| formula | symmetry | case | theory | remark | result | experiment |
|---|---|---|---|---|---|---|
| HfO2 (hafnium dioxide) | Pbcn, No. 60 | keeping the TiO2 lattice | hybrid DFT (HSE06) | - | calculated band gap 6.33 eV | unstrained HfO2 (phase not stated): band gap = 6.07 eV |
| CaMn2NAs | Cmcm | - | DFT (PBEsol) | - | volume 13.7 Å³ per atom | - |
| Ni5Al3 | Cmmm | - | DFT (r2SCAN) | without LO-TO splitting | highest zone-center phonon frequency 408 cm⁻¹ | - |
| BaPdCdGa | R3m, No. 160 | +2% strain applied along the [0001] axis | r2SCAN+SOC | - | volume 26.7 Å³ per atom | - |
| CdI2-type palladium ditelluride | - | - | rev-vdW-DF2 | - | lowest optical phonon at the zone centre (negative if imaginary) 75.01 cm⁻¹ | - |
| LuInN2 | I4_1/amd, No. 141 | - | DFT (PBEsol) | without LO-TO splitting | highest zone-center phonon frequency 499 cm⁻¹ | - |
| CuAu-I-type PtMn | - | -1.6% strain applied along the [001] axis | hybrid DFT (HSE06) | doubtful: the run may have ended in a false, metastable or unconverged electronic or spin state | density of states within about 0.4 eV of the Fermi level 0.231 states/eV per atom; highest zone-centre vibration of the computed cell 226.7 cm⁻¹; largest spin moment on one atom 4.406 μB | unstrained PtMn (P4/mmm): ordered moment = 4.3 μB (powder, for Mn, 295 K, neutron diffraction) |
| SrMgSe4 | I222, No. 23 | - | WC | - | mean electron effective mass 0.32 electron masses | - |
| Sn6Se5Te | C2/m, No. 12 | - | DFT (PBEsol) | - | volume 27.1 Å³ per atom | - |
| La2AlInO6 | R-3 | - | DFT (PBEsol) | - | mean electron effective mass 0.70 electron masses | - |
| γ-TaNO | - | (001)-plane biaxial strain: -1.6% | AM05 | - | energy relative to the unstrained cell 10.57 meV/atom; mean in-plane stress, positive in tension -7.938 GPa | - |
| GaAl2N3 | P3m1, No. 156 | at p = 4.5 GPa | GLLB-SC | - | calculated band gap 5.02 eV | GaAl2N3 (alloy, P63mc): band gap = 4.87 eV (film, optical transmittance and reflectance) |
| NiAs-type SnCu | - | - | DFT (PBEsol) | - | volume 18.3 Å³ per atom | volume = 19.33 Å³/atom (diffraction) |
| CuCdGaS3 | Cm, No. 8 | - | WC | doubtful: it includes the strain energy of another functional's geometry | formation energy -0.59 eV per atom | - |
| Ba2AlSi | Amm2, No. 38 | - | SevenNet-0 (machine-learned potential) | - | shear modulus (Hill average) 8.74 GPa; Young's modulus (Hill average) 23.20 GPa; Poisson's ratio (Hill average) 0.328; longitudinal speed of sound in a polycrystal 2.943 km/s; transverse speed of sound in a polycrystal 1.489 km/s; elastic Debye temperature 152.3 K | - |
| BeCdZn2Te4 | P-4m2, No. 115 | - | DFT (PBEsol) | - | mean electron effective mass 0.11 electron masses | - |
| LaAuAl | Imm2, No. 44 | - | PET-OMat-S (machine-learned potential) | - | elastic Debye temperature 216.2 K | - |
| ordered Hg0.25Cd0.75Te | Pmm2, No. 25 | - | r2SCAN-L | doubtful: it includes the strain energy of another functional's geometry | formation energy -0.43 eV per atom | - |
| W2RuPt | P4/mmm | - | PET-OMAD-S (machine-learned potential) | without LO-TO splitting | highest zone-center phonon frequency 210 cm⁻¹ | - |
| KTl2TaO4 | Cm, No. 8 | -1.5% (001) biaxial strain, out-of-plane dimension fixed | DFT (PBEsol) | - | lowest optical phonon at the zone centre (negative if imaginary) 25.89 cm⁻¹; mean electronic relative permittivity 4.317; long-wavelength refractive index (mean over directions) 2.078 | - |
| Ta3N5 (tritantalum pentanitride) | Cmcm, No. 63 | (010)-plane biaxial strain: +2.25% | DFT (r2SCAN) | - | energy relative to the unstrained cell 17.83 meV/atom; mean in-plane stress, positive in tension 9.741 GPa | - |
| ScMoN3 | Cmcm, No. 63 | - | DFT (r2SCAN) | - | mean electron effective mass 0.76 electron masses | - |
| CrB-type scandium monosilicide | Cmcm, No. 63 | at p = 7.5 GPa | DFT (r2SCAN) | - | density of states within about 0.2 eV of the Fermi level 0.461 states/eV per atom; mean Fermi velocity 4.774 10⁵ m/s | - |
| NaLiHfF6 | P312, No. 149 | - | DFT (PBEsol) | - | static dielectric constant 8.8 | - |